Calculated properties

MgZnGa (P63/mmc, #194)
functional: PBEsol
mean atomic volume: 17.2 Å³/atom

W3NbRh2 (Fmm2, #42)
functional: HSE06
density of states within about 0.2 eV of the Fermi energy: 0.733 states/eV per atom

LuZnSn2 (P4/nmm, #129)
functional: r2SCAN
density of states within about 0.2 eV of the Fermi energy: 0.376 states/eV per atom

Sn3Si2C3 (Fmm2, #42)
functional: PBEsol
density of states within about 0.2 eV of the Fermi energy: 0.559 states/eV per atom

AuInSe4 (C2/m)
functional: PBEsol
remark: without LO-TO splitting
maximum zone-center phonon frequency (no LO-TO splitting): 225 cm^-1

NbSiAs (P4/nmm), -3% biaxial strain in the (110) plane
functional: HSE06
calculated VBM–CBM gap: 0.00 eV
expt.: unstrained NbSiAs (PbFCl type, P4/nmm): band gap = 0 eV (a metal, no gap)

MgCd3S2Te2 (Fmm2, #42)
functional: PBEsol
calculated smallest direct gap: 0.821 eV

NiRh3Al6 (Amm2, #38)
functional: MACE-MPA-0 (machine-learned potential)
mean atomic volume: 13.6 Å³/atom

TaW3Mo4 (Pmmm, #47)
functional: HSE12s
minimum optical phonon frequency ω_min at the Γ point (imaginary modes negative): 104.6 cm^-1

HfVInN (P-3m1, #164), same cell size and shape as HfTiInN
functional: r2SCAN
mean nearest-neighbour distance: 2.358 Å
mean distance d_avg of the 3 nearest atoms from the V site: 2.028 Å

MgYIr2In2 (P-3m1)
functional: LDA
density of states within about 0.2 eV of the Fermi energy: 0.407 states/eV per atom

LiSc2In (Cmcm, #63)
functional: HSEsol
mean atomic volume: 21.0 Å³/atom

Ga4P2AsSb (P-42m, #111)
functional: PBEsol
c33: 111.4 GPa
c44: 53.34 GPa
polycrystalline Poisson's ratio ν (Hill average): 0.247
empirically estimated Vickers hardness: 6.500 GPa
aggregate compressional wave velocity VP: 5.103 km/s
transverse elastic wave velocity in the polycrystal: 2.959 km/s

HfTi3CN2 (Imm2, #44)
functional: MACE-MPA-0 (machine-learned potential)
E_f: -1.34 eV atom⁻¹

Al2NP (R3m)
functional: HSE06
calculated VBM–CBM gap: 0.32 eV

Sc3SiC (Pm-3m, #221)
functional: LDA
mean atomic volume: 16.3 Å³/atom

TiAl3-type TaNi3, ε_biax = -1.2% in the (001) plane
functional: PBEsol
mean atomic volume: 11.8 Å³/atom
expt.: unstrained TaNi3 (I4/mmm): volume = 12.26 Å³/atom (diffraction)

ScRhPtAu (Pmmm, #47)
functional: HSE06
transverse elastic wave velocity in the polycrystal: 2.434 km/s
θD^el: 321.9 K

Al2B3As3Sb2 (Imm2, #44), under 16 GPa pressure
functional: MACE-MPA-0 (machine-learned potential)
remark: doubtful: it relaxed to a cell whose proportions differ from the given one's by over 8%; without LO-TO splitting
maximum zone-center phonon frequency (no LO-TO splitting): 606 cm^-1

ScInAl2N4 (C2/m), +2% biaxial strain in the (001) plane, other dimensions held
functional: HSE06
calculated smallest direct gap: 3.229 eV

W3Ge4 (I4/mmm, #139)
functional: PBEsol
Hill-averaged shear modulus GH: 151.6 GPa
isotropic Young's modulus in the Voigt–Reuss–Hill (VRH) scheme: 366.2 GPa
c11: 340.7 GPa
c12: 159.1 GPa
c13: 127.0 GPa
c33: 369.6 GPa

ZrMoC2 (R3m, #160)
functional: HSE06
density of states within about 0.2 eV of the Fermi energy: 0.052 states/eV per atom

Ag3TaTe4 (P-43m, #215)
functional: r2SCAN
unit-cell parameter a: 6.447 Å
mass density: 6.290 g/cm^3
mean nearest-neighbour distance: 2.715 Å

BaAg2SiS3Se (Cm)
functional: r2SCAN
unit-cell parameter a: 8.162 Å
cell parameter along the b axis: 9.602 Å
length of lattice vector c: 6.309 Å
mass density: 4.837 g/cm^3
mean nearest-neighbour distance: 2.401 Å
lattice parameter β (conventional cell): 129.4 degrees

Rb2SF4Br2 (I4/mmm, #139)
functional: SevenNet-l3i5 (machine-learned potential)
mean atomic volume: 26.5 Å³/atom

SiGe8C (R3m, #160)
functional: r2SCAN
mean atomic volume: 20.4 Å³/atom

orthorhombic NaBF4, under 1.5 GPa pressure
functional: r2SCAN-L
mean atomic volume: 11.0 Å³/atom
expt.: NaBF4 (Cmcm) at ambient pressure: volume = 12.11 Å³/atom (diffraction)

TiCrNiAl (F-43m), +1.2% uniaxial strain along [001]
functional: LDA
density of states within about 0.2 eV of the Fermi energy: 1.750 states/eV per atom
average Fermi velocity: 1.592 10⁵ m/s
spin polarization near the Fermi level: -52.59 %
highest spin magnetic moment among all atomic sites: 2.527 μB

Mg2Zn3Se5 (R3m, #160)
functional: MACE-MPA-0 (machine-learned potential)
remark: without LO-TO splitting
maximum zone-center phonon frequency (no LO-TO splitting): 306 cm^-1

Cs3RbCu2As2 (Pm, #6)
functional: r2SCAN+D3(BJ)
remark: doubtful
average ε∞: 6.116
n∞ (orientational average): 2.473

InGaSTe (P-3m1, #164)
functional: HSE06+D3(BJ)
electron effective mass: 0.15 m0

CuGaSn (F-43m, #216)
functional: LDA
bulk modulus B0: 89 GPa